DFT results

| Crystal | Space group | System | Method | Remark | Result | lab value |
|---|---|---|---|---|---|---|
| NbCrF6 | I4/mmm | biaxial ε∥ = +1.5%, (001) plane | PBE+U | - | atomic volume 18 Å^3/atom | unstrained NbCrF6 (I4/mmm): volume 16.22 Å³/atom (293 K, diffraction) |
| hafnium diselenide | P6_3/mmc | at 2 GPa | r2SCAN meta-GGA | - | near-Fermi-level density of states (DOS, window half-width ≈ 0.2 eV) 0.119 states/eV per atom | - |
| HZO | Pmmn | biaxial ε∥ = -1%, (001) plane | GLLB-SC | - | computed band gap 7.4 eV | - |
| CsLaHf2O6 | P4/mmm | - | MACE-MPA-0 (machine-learned potential) | without LO-TO splitting | highest Γ-point phonon frequency 740 cm-1 | - |
| CsCl-type RhMn | - | - | DFT-LDA | - | magnetic moment per atom 2.0 μ_B/atom | - |
| ZrHf4N5 | I4/mmm | biaxial ε∥ = -2%, (001) plane | PET-MAD-S 1.6 (machine-learned potential) | - | atomic volume 11 Å^3/atom | - |
| w-boron arsenide | - | - | MACE-MPA-0+D3(BJ) (machine-learned potential) | - | polycrystalline shear modulus in the Voigt-Reuss-Hill approximation 80.92 GPa; aggregate Young's modulus Y (VRH) 210.0 GPa; C11 274.5 GPa; C12 122.4 GPa; C13 96.43 GPa; C33 386.2 GPa | BAs (cubic, F-43m): Young's modulus 388 GPa (single crystal); BAs (zincblende, F-43m): shear modulus 128 GPa (single crystal, averaged) |
| SnMn3 | P6_3/mmc | ferromagnetic (0001) planes stacked antiferromagnetically | GGA-PBE | - | atomic volume 14 Å^3/atom | - |